{"formula": "MoOCl4", "sg": "I4", "xc": "optB88-vdW", "volume [A^3/atom]": 23.0}
{"formula": "FrCs2Ag3Sb2", "sg": "R-3m", "xc": "PET-MAD-S 1.6 (machine-learned potential)", "volume [A^3/atom]": 37.9}
{"formula": "VCo5Ga6", "sg": "Immm", "xc": "SevenNet-l3i5 (machine-learned potential)", "volume [A^3/atom]": 12.3}
{"formula": "Ag2AsPO6", "sg": "C2/m", "xc": "HSE06 hybrid DFT", "volume [A^3/atom]": 12.3}
{"formula": "HfZr2O", "sg": "C2", "case": "P = 3 GPa", "xc": "DFT (PBEsol)", "volume [A^3/atom]": 16.8}
{"formula": "YLuN2", "sg": "P-3m1", "case": "under biaxial strain of -1.2% in the (0001) plane", "xc": "WC", "volume [A^3/atom]": 13.5}
{"formula": "C34H28N4", "sg": "C2/m", "case": "P = 1.5 GPa", "xc": "r2SCAN+D3(BJ)-ATM", "volume [A^3/atom]": 8.8, "measured": "C34H28N4 (C2/m) at ambient pressure: volume 10.25 Å³/atom (296 K, diffraction)"}
{"formula": "La3CoInS7", "sg": "P6_3", "case": "↑↓↑↓ spin stacking of (0001) planes", "xc": "DFT (PBEsol)", "volume [A^3/atom]": 22.2, "measured": "La3CoInS7 (P63): volume 23.24 Å³/atom (173 K, diffraction)"}
{"formula": "C8H10N2O6", "sg": "P1", "case": "uniaxial [100] strain of +1.2%", "xc": "rVV10", "volume [A^3/atom]": 9.1, "measured": "unstrained C8H10N2O6 (P1): volume 9.63 Å³/atom (293 K, diffraction)"}
{"formula": "ordered CsCuCdSe1.5S0.5", "sg": "Cm", "xc": "DFT (PBEsol)", "volume [A^3/atom]": 27.9}
{"formula": "bcc Al", "case": "P = 10 GPa", "xc": "r2SCAN meta-GGA", "volume [A^3/atom]": 14.6, "measured": "Al (Fm-3m) at ambient pressure: volume 16.60 Å³/atom (diffraction)"}
{"formula": "TlGa2", "sg": "I4/mmm", "xc": "DFT (PBEsol)", "volume [A^3/atom]": 21.7}
{"formula": "AcInOS2", "sg": "P4/nmm", "xc": "r2SCAN meta-GGA", "volume [A^3/atom]": 22.4}
{"formula": "Mg7MnO8", "sg": "P4/mmm", "case": "uniaxial [110] strain of +0.5%", "xc": "MACE-MPA-0+D3(BJ) (machine-learned potential)", "volume [A^3/atom]": 9.7}
{"formula": "ordered K0.4Na0.6Br", "sg": "C2/m", "xc": "r2SCAN meta-GGA", "volume [A^3/atom]": 30.7}
{"formula": "Al3N2As", "sg": "Cmc21", "case": "+0.75% biaxial strain in the (001) plane", "xc": "TM", "volume [A^3/atom]": 13.5}